r2SCAN+D3(BJ) predicts that rhombohedral elemental bismuth has a volume of 35 Å3/atom. Measurements on it find a volume of 35.39 Å³/atom (diffraction). LDA gives Pb1 S1 Se1 Sn1 (Amm2) a mh* (harmonic average over directions) of 0.130 mₑ. PBEsol gives lithium indate (LiInO2) (P41212) a lowest zone-centre optic mode frequency (negative when imaginary) of 44.66 1/cm, a direction-averaged optical dielectric constant of 3.901 and a directionally averaged long-wavelength refractive index of 1.975. rSCAN gives Hf2W3N5 (I4/mmm) a volume of 11 Å3/atom. PBEsol gives monoclinic aluminium niobate a volume of 12 Å3/atom. GW (G0W0 from PBE) predicts that Al2 Bi1 La1 O6 (Imm2) has a calculated VBM–CBM gap of 4.4 eV. PBE predicts that O6 Ti1 Zn2 Zr1 (C2/m) (biaxially strained by +1% in the (001) plane) has a conduction-band effective mass of 1.25 mₑ. PBE gives cobalt monoboride (CoB) (Pnma) (uniaxial strain ε = -1.2% along [010]) a volume of 8 Å3/atom. As measured, unstrained CoB (Pnma) has a volume of 7.86 Å³/atom (diffraction). PET-OMat-S (machine-learned potential) gives Ge1 Si2 Sn1 (P-4m2) a volume of 25 Å3/atom. r2SCAN gives K5 Na1 Te3 (P-62m) a volume of 44 Å3/atom. PBEsol0 gives In4P2AsSb (Pmm2) a calculated VBM–CBM gap of 0.5 eV. HSE03 predicts that a two-dimensional crystal of Se4 W1 Zr1 (remark: doubtful: this k-mesh is coarse for a metal) has a vacuum work function of 5.8 eV. PBE gives ScBiMn2O6 (R3) (+1.2% uniaxial strain along [0001]) a magnetic moment per atom of 0.8 μB per atom. PET-OMat-S (machine-learned potential) predicts that Hf6CoNi3Si6 (Cm) has an E_f of -0.9 eV atom⁻¹. rev-vdW-DF2 gives h-boron nitride (P63/mmc) (uniaxial strain ε = +1% along [11-20]) a calculated lowest direct band-gap energy E_dir of 3.533 eV. When BN (hexagonal (layered), P63/mmc) is measured, the smallest direct gap is 6.42 eV (film, 300 K, photocurrent excitation spectroscopy). PBEsol gives Al2 Lu1 O6 Sc1 (P21/c) (under an applied pressure of 9 GPa) a volume of 10 Å3/atom.